Calculated properties

crystal; space group; theory; remark; result; observed
CsYHgSe3; Cmcm; r2SCANh; -; calculated direct gap Eg^dir 2.42 eV; optical gap = 2.54 eV (orthorhombic, single crystal, (001) face)
CsNbB2O6; Pmn2_1; HSE06+D3; -; "a-axis lattice constant 7.522 Å; lattice constant b 3.956 Å; c 9.658 Å"; a = 7.527, b = 3.988, c = 9.717 Å (diffraction, on the paper's own axes)
iron(II) orthosilicate olivine; -; RPBE; in its own antiferromagnetic order; total magnetic moment per atom 0.00 μ_B/atom; -
Magnéli phase tetravanadium heptoxide; -; SCAN; -; total magnetic moment per atom 0.55 μ_B/atom; -
Rh2VSn; I4/mmm; optB86b-vdW; -; cell volume per atom 15.1 Å³ per atom; volume = 15.04 Å³/atom (diffraction)
monoclinic thorium dicarbide; -; DFT (LDA); -; "a-axis lattice constant 6.616 Å; lattice constant b 4.199 Å; c 6.603 Å; β 103.91 degrees"; a = 6.691, b = 4.231, c = 6.744 Å (monoclinic C2/c, powder, on the paper's own axes)
β-MnS; F-43m; PBEsol+U, on the crystal relaxed again in that; -; "highest zone-center phonon frequency with LO-TO splitting 338 cm-1; LO phonon frequency at Γ 338 cm-1"; -
β-pyrochlore CsOs2O6; -; r2SCAN+D4; -; local spin moment on Os 0.65 μB; -